When hexagonal Co6TiSiGe5 [P6mm] is calculated with SevenNet-l3i5 (machine-learned potential), the bulk modulus B0 is 176 GPa. When cubic TiTaRu2 [Fm-3m] is calculated with DFT-PBE, the bulk modulus B0 is 235 GPa. We ran MACE-MPA-0 (machine-learned potential) on monoclinic YScAl2O6 [P2_1/c] and found that its bulk modulus B0 is 112 GPa. We ran DFT (LDA) on cubic NbN (niobium mononitride) [Fm-3m] and found that its bulk modulus B0 is 352 GPa. Experiment gives it a bulk modulus of 319 GPa (on a polycrystal). We ran PET-MAD-S 1.6 (machine-learned potential) on orthorhombic MgZnHgTe3 [C222] and found that its bulk modulus B0 is 41 GPa. When cubic ZrNi3 [Pm-3m] is calculated with SevenNet-l3i5 (machine-learned potential), the bulk modulus B0 is 194 GPa. We ran DFT (r2SCAN) on cubic Sb (elemental antimony) [Im-3m] and found that its bulk modulus B0 is 65 GPa. Measurements on Sb (R-3m) find a bulk modulus of 39.8 GPa. We ran SevenNet-l3i5 (machine-learned potential) on trigonal ordered Ti0.5Hf0.5C [P3m1] and found that its bulk modulus B0 is 184 GPa.